Computed values

Zn₅SSe₂Te₂ in No. 160 by PBE => density 5.086 g/cm³, mean distance to the nearest neighbour 2.487 Å, lattice constant a 4.148 Å, lattice constant c 50.76 Å, mean distance from the Zn site to its 4 nearest neighbours 2.542 Å
TaSiC₂ in No. 156 by r2SCAN => density 8.092 g/cm³, mean distance to the nearest neighbour 1.887 Å, lattice constant a 3.122 Å, lattice constant c 17.00 Å, mean distance from the Ta site to its first shell of neighbours 2.145 Å
cubic Mn₃Ga in No. 225, +4.5% axial strain in the [110] direction by PBEsol => density 8.248 g/cm³, mean distance to the nearest neighbour 2.463 Å, shortest distance from Mn to its first shell of neighbours 2.462 Å, longest distance from Mn to its first shell of neighbours 2.513 Å, mean transverse strain -1.253 % [observed: unstrained Mn3Ga (tetragonal, I4/mmm): density 7184 kg/m³, or 7.184 g/cm³ (300 K, from X-ray cell)]
BaSrZr2O6 in Fm-3m, -1.6% biaxial strain in the (001) plane by LDA => density 6.096 g/cm³, mean distance to the nearest neighbour 2.208 Å, shortest distance from Ba to its first shell of neighbours 2.871 Å, longest distance from Ba to its first shell of neighbours 2.906 Å, strain normal to the (001) plane 0.787 %
HfMoN2 in P-6m2 by PBEsol => density 10.18 g/cm³, mean distance to the nearest neighbour 2.081 Å, lattice constant a 3.604 Å, lattice constant c 4.389 Å
MgHg₂S₃ in No. 156 by PBEsol => density 5.897 g/cm³, mean distance to the nearest neighbour 2.499 Å, lattice constant a 4.121 Å, lattice constant c 9.985 Å, mean distance from the Hg site to its 4 nearest neighbours 2.541 Å
Sn₃CdO₄ in No. 156 by rev-vdW-DF2 => density 5.979 g/cm³, mean distance to the nearest neighbour 2.195 Å, lattice constant a 3.825 Å, lattice constant c 23.35 Å, mean distance from the Cd site to its 2 nearest neighbours 2.209 Å
ordered MgS₀.₂₅Te₀.₇₅ in No. 115 by PBE => density 3.412 g/cm³, mean distance to the nearest neighbour 2.698 Å, lattice constant a 4.478 Å, lattice constant c 12.43 Å, mean distance from the Mg site to its 4 nearest neighbours 2.731 Å
PbSrHf₂O₆ in No. 225 by LDA => density 9.200 g/cm³, mean distance to the nearest neighbour 2.204 Å, lattice constant a 8.143 Å, mean distance from the Hf site to its 6 nearest neighbours 2.036 Å
Al4AsPSb2 in Pmm2, Pm order with 62% unlike pairs by PBE => density 3.656 g/cm³, mean distance to the nearest neighbour 2.510 Å
lead fluoride in No. 225, initially fluorite-type by PBEsol => density 7.939 g/cm³, mean distance to the nearest neighbour 2.554 Å, lattice constant a 5.898 Å, shortest distance from Pb to another atom 2.554 Å [observed: density 7.79 g/cm³ (fluorite, 300 K, X-ray density), a = 6.002 Å (diffraction)]
HfMoZr₂S₈ in No. 12 by PBE => density 4.412 g/cm³, mean distance to the nearest neighbour 2.501 Å, lattice constant a 12.17 Å, lattice constant b 7.396 Å, lattice constant c 7.108 Å, β of the conventional cell 122.9 °
Pd6Ge2Si in P-62c by PBE => density 9.898 g/cm³, mean distance to the nearest neighbour 2.507 Å, lattice constant a 6.657 Å, lattice constant c 7.098 Å
TlNaPb₂I₆ in No. 123 by PBEsol => density 4.874 g/cm³, mean distance to the nearest neighbour 3.341 Å, lattice constant a 6.195 Å, lattice constant c 12.46 Å, mean distance from the Na site to its 12 nearest neighbours 4.521 Å
Ga3PAs2 in Cc by PBE => density 4.757 g/cm³, mean distance to the nearest neighbour 2.422 Å, lattice constant a 6.934 Å, lattice constant b 12.01 Å, lattice constant c 6.932 Å, β of the conventional cell 109.4 °
Zn8S4Te3Se in P3m1 by PBE => density 4.812 g/cm³, mean distance to the nearest neighbour 2.426 Å, lattice constant a 8.145 Å, lattice constant c 6.685 Å, mean distance from the Zn site to its 4 nearest neighbours 2.503 Å
germanium dioxide in No. 225 by r2SCAN => density 6.468 g/cm³, mean distance to the nearest neighbour 2.059 Å, lattice constant a 4.754 Å, shortest distance from Ge to another atom 2.059 Å [observed: GeO2 (amorphous): density 3.64 g/cm³]
MgGeSe2 in P4mm by rVV10 => density 4.027 g/cm³, mean distance to the nearest neighbour 2.656 Å, lattice constant a 5.086 Å, lattice constant c 4.064 Å, mean distance from the Mg site to its 4 nearest neighbours 2.607 Å
ordered Ti₀.₇₅Zr₀.₂₅O₂ in No. 25 by PBEsol => density 4.652 g/cm³, mean distance to the nearest neighbour 1.882 Å, lattice constant a 3.698 Å, lattice constant b 6.305 Å, lattice constant c 5.554 Å, mean distance from the Ti site to its 4 nearest neighbours 1.894 Å
WPtSi in Pnma by PBE => density 15.30 g/cm³, mean distance to the nearest neighbour 2.398 Å, lattice constant a 6.014 Å, lattice constant b 4.012 Å, lattice constant c 7.322 Å, mean distance from the W site to its 15 nearest neighbours 2.933 Å
B2 CoTi in No. 221 by PBE => density 6.705 g/cm³, mean distance to the nearest neighbour 2.580 Å, lattice constant a 2.979 Å, mean distance from the Ti site to its 8 nearest neighbours 2.580 Å [observed: a = 2.992 Å (X-ray diffraction)]
ordered Ba₀.₅Ca₀.₅F₂ in No. 166 by PBE => density 4.043 g/cm³, mean distance to the nearest neighbour 2.451 Å, lattice constant a 4.211 Å, lattice constant c 40.67 Å, mean distance from the Ba site to its 8 nearest neighbours 2.668 Å
NiPdGe2Co4O8 in C2/m by PBE => density 6.703 g/cm³, mean distance to the nearest neighbour 1.931 Å, lattice constant a 9.696 Å, lattice constant b 5.702 Å, lattice constant c 6.860 Å, β of the conventional cell 118.3 °
Ca₃In in No. 225, under biaxial strain of +2% in the (001) plane by r2SCAN => density 2.943 g/cm³, mean distance to the nearest neighbour 3.507 Å, shortest distance from Ca to its first shell of neighbours 3.507 Å, longest distance from Ca to its first shell of neighbours 3.507 Å, strain normal to the (001) plane -2.245 %